DFT results

1. In2P2Ra [#194]: HSE06 hybrid DFT V/N 28.9 A^3/atom
2. Ta2Te3 [#12]: vdW-DF3-opt2 V/N 26.1 A^3/atom; vs experiment: volume = 25.83 Å³/atom (diffraction)
3. HfN2Y [#141]: r2SCAN meta-GGA V/N 12.9 A^3/atom
4. Ag5CaIn7 [#44]: r2SCAN meta-GGA V/N 21.9 A^3/atom
5. Cr2Ta2O11 [R-3m]: r2SCAN+U+rVV10 V/N 16.3 A^3/atom
6. As2CeNi2 [#129]: r2SCAN meta-GGA V/N 16.6 A^3/atom
7. MnNa2O4Sn [#13]: r2SCAN+U V/N 11.9 A^3/atom
8. inverse spinel Fe2NiO4 [#74]: HSE06 hybrid DFT V/N 10.3 A^3/atom
9. Ba2O5Sc2 [#55]: r2SCAN meta-GGA V/N 15.6 A^3/atom
10. AsNaTe2Zr2 [#166]: DFT-LDA V/N 23.7 A^3/atom
11. Ru2W [#71]: r2SCAN meta-GGA V/N 14.4 A^3/atom
12. SbScSe3 [#11]: r2SCAN+rVV10 V/N 26.9 A^3/atom
13. As32Be15Si16Zn [#82]: r2SCANh V/N 19.0 A^3/atom
14. Ti3AlN [Cmcm]: DFT-LDA V/N 13.2 A^3/atom
15. AgO4ScSr2 [#123]: DFT-LDA V/N 15.9 A^3/atom
16. As4Hf3Li [#13]: r2SCAN meta-GGA V/N 19.7 A^3/atom
17. SbZr [#198]: r2SCAN meta-GGA V/N 22.8 A^3/atom
18. CHf2N4 [#164]: r2SCAN meta-GGA V/N 12.3 A^3/atom
19. Se4SnZn2 [#82]: r2SCAN meta-GGA V/N 25.6 A^3/atom
20. Hf2InRh5 [#55]: r2SCAN meta-GGA V/N 15.8 A^3/atom
21. Pt6AlSn [P4/mmm]: r2SCAN meta-GGA V/N 15.5 A^3/atom
22. Ba3O9Y4 [#148]: r2SCAN+rVV10 V/N 16.9 A^3/atom
23. CuHg2AlS4 [I-4]: r2SCAN+rVV10 V/N 21.5 A^3/atom
24. Cu16NbO32Y7 [#5]: r2SCAN+U V/N 10.7 A^3/atom